Simulation summary

According to DFT-HSE06, WMoCr2C2 (Pm) has an average DOS within approximately ±0.2 eV of the Fermi level of 0.506 states/eV per atom, a polycrystalline shear modulus in the Voigt-Reuss-Hill approximation of 167.0 GPa, a Young's modulus (Voigt–Reuss–Hill average) of 428.1 GPa, a ν_VRH of 0.282, an isotropic aggregate V_P of 7.283 km/s and a polycrystalline transverse sound velocity of 4.014 km/s.
At the DFT-PBEsol level, B20 MnSi shows an average DOS within approximately ±0.2 eV of the Fermi level of 0.681 states/eV per atom, a spin polarization near the Fermi level of -36.33 %, a polycrystalline shear modulus in the Voigt-Reuss-Hill approximation of 152.1 GPa, a Young's modulus (Voigt–Reuss–Hill average) of 370.9 GPa, a C11 of 415.7 GPa and a C12 of 122.4 GPa. Experimentally, it has a C11 of 320.6 GPa (single crystal, 6.5 K, ultrasonic pulse-echo) and a C12 of 85 GPa (B20 cubic, 6.5 K).
According to MACE-MPA-0 (machine-learned potential), Ti2Co3NiAl10 (Amm2) (+1.6% axial strain along [010] at fixed cross-section) has a total energy per atom referenced to zero strain of 2.498 meV atom⁻¹ and an applied uniaxial stress (σ > 0 for tension) of 3.527 GPa.
At the DFT-r2SCAN level, Ag2CuIn2 (I4/mmm) shows an average DOS within approximately ±0.2 eV of the Fermi level of 0.337 states/eV per atom.
At the rev-vdW-DF2 level, Hf2Sn3S4Se6 (P3m1) shows a hole effective mass m_h* harmonically averaged over directions of 0.278 m0.
At the DFT-r2SCAN level, MgCd3Se3Te (P3m1) (cell parameters taken from MgZn3Se3Te) shows a theoretical smallest direct gap of 0.980 eV.
According to DFT-HSE06, Ag8Ga (I4/mmm) has a theoretical band gap E_g of 0.00 eV.
At the MACE-MPA-0 (machine-learned potential) level, In2Sc3N5 (R3m) shows a heat of formation of -0.96 eV per atom.
According to DFT-r2SCAN, Mg7NiO8 (P4/mmm) has a total magnetic moment per atom of 0.12 Bohr magnetons per atom.
According to DFT-r2SCAN, chalcopyrite CdSnP2 (-3% (001) biaxial strain) has a theoretical band gap E_g of 0.86 eV. In experiments on unstrained CdSnP2 (chalcopyrite, I-42d), the band gap is 1.17 eV.
According to DFT (LDA), In7GaSb8 (P-4m2) (-1.6% uniaxial deformation along [110]) has a total energy per atom referenced to zero strain of 0.961 meV atom⁻¹ and an applied uniaxial stress (σ > 0 for tension) of -0.617 GPa.
According to DFT-r2SCAN, In5PAs3Sb (Imm2) has a polycrystalline shear modulus in the Voigt-Reuss-Hill approximation of 27.73 GPa, a Young's modulus (Voigt–Reuss–Hill average) of 71.38 GPa, a ν_VRH of 0.287, a H_V (empirical estimate) of 4.188 GPa, an isotropic aggregate V_P of 4.140 km/s and a polycrystalline transverse sound velocity of 2.263 km/s.